Computed values

compound  space group  system  theory  remark  volume per atom [Å³/atom]  experimental value
AuLa₃N₃  #123  uniaxial [100] strain of +1.5%  SOGGA  -  17.8  -
GaIn₂Se₂S  #156  -  r²SCAN+D3(BJ)  -  26.7  -
AuAg₃C₄N₄S₄  #1  -  PBEsol  -  17.8  -
AlHgSbS  #160  -  r2SCAN  -  27.9  -
HfSn2SiO8  Pmm2  -  PBEsol  -  11.2  -
Xe  #225  R3̄m before relaxation  rVV10  doubtful: two programs disagree under rVV10  54.4  -
C6H18BGaO  P21/c  -  HSE06+D3  -  8.6  volume 9.26 Å³/atom (190 K, diffraction)
CaSrSSe  #160  -  PBEsol  -  26.0  -
Al₄Ga₂P₃Sb₃  #115  P4̄m2 site ordering, fraction of unlike pairs = 44%  AM05  -  24.8  -
ZnCoBa₂O₂S₂  #156  -  HSE06  -  21.4  -
C₆F₁₅P  #148  pressurized to 3 GPa  HSE06+D3  -  11.0  C6F15P (R-3) at ambient pressure: volume 12.85 Å³/atom (100 K, diffraction)
PdNb₂S₄  #12  -  PBEsol  -  16.9  -
ULi₄O₅  #87  -  N12  -  9.8  -
Pt  Fm-3m  -  GFN1-xTB (tight binding)  -  17.3  volume 15.09 Å³/atom (diffraction)
CdRbSbCl₆  #149  -  MACE-MPA-0 (machine-learned potential)  -  35.0  -
chalcopyrite CuBS₂  -  (100)-plane biaxial strain: +0.8%  PBEsol  -  14.0  -
PbS2O8  C2/m  -  rev-vdW-DF2  -  13.8  -
TiZrSr₂O₆  #123  -  r2SCAN  -  13.2  -
Be₄HgSeTe₄  #8  pressurized to 4.5 GPa  r2SCAN  -  22.1  -
Co2Sn3  P63/mmc  -  r2SCAN  -  18.3  -
KHCO₃  #2  -  MACE-MPA-0 (machine-learned potential)  -  13.5  -
In₅Ta₄Zn  #123  -  MACE-MPA-0 (machine-learned potential)  -  19.5  -
SrGaTaS5  C2/c  -  mBEEF  -  23.8  -
MoNiF₆  #148  -  MACE-MPA-0 (machine-learned potential)  -  14.3  -